With r2SCAN+rVV10, we obtain for tetragonal Sc3Ru2Au in P4/mmm a volume per atom of 17 A^3/atom. With PET-OMat-S (machine-learned potential), we obtain for K3Sb in P63/mmc a volume per atom of 44 A^3/atom. Experiment gives it a volume of 42.02 Å³/atom (diffraction). Calculations on NiInSn in Ima2 with PET-OMat-S (machine-learned potential) yield a volume per atom of 19 A^3/atom. Calculations on chalcopyrite zinc silicon arsenide with PBEsol+D3 yield a volume per atom of 21 A^3/atom. With DFT (r2SCAN), we obtain for CaGe in Cmcm (-1.5% biaxial strain in the (001) plane) a volume per atom of 24 A^3/atom. With DFT-PBEsol, we obtain for triclinic K2Ag2Cd2Se3S in P1 a volume per atom of 27 A^3/atom. Calculations on tetragonal Na2KPS4 in I-42m with r2SCAN+SOC yield a volume per atom of 25 A^3/atom. Calculations on tetragonal CaFeMnGe2 in I-4m2 with hybrid DFT (HSE06) yield a volume per atom of 19 A^3/atom. Calculations on monoclinic Pb2CdS2Se in Cm (+2% biaxial strain in the (001) plane) with DFT-PBEsol yield a volume per atom of 26 A^3/atom. Calculations on monoclinic SnTeS4 in C2/m with rVV10 yield a volume per atom of 24 A^3/atom. Calculations on rhombohedral In2Ga2P3Sb in R3m with DFT-PBEsol yield a volume per atom of 25 A^3/atom. With DFT (r2SCAN), we obtain for hexagonal CaSiTeO6 in P-6c2 (+3% uniaxial strain along [0001]) a volume per atom of 12 A^3/atom. Calculations on ZrTiMoCu in F-43m with PET-MAD-S 1.6 (machine-learned potential) yield a volume per atom of 16 A^3/atom. With BEEF-vdW, we obtain for orthorhombic Pb2Sb2O4BrCl in Amm2 (+1.6% uniaxial strain along [001]) a volume per atom of 21 A^3/atom. Calculations on Ru (ruthenium metal) (-3% uniaxial strain along [11-20]) with hybrid DFT (HSE06) yield a volume per atom of 13 A^3/atom. Experimentally, unstrained Ru (P63/mmc) has a volume of 13.55 Å³/atom (diffraction). With DFT-PBEsol, we obtain for tetragonal MnZnGa in P4/nmm a volume per atom of 14 A^3/atom.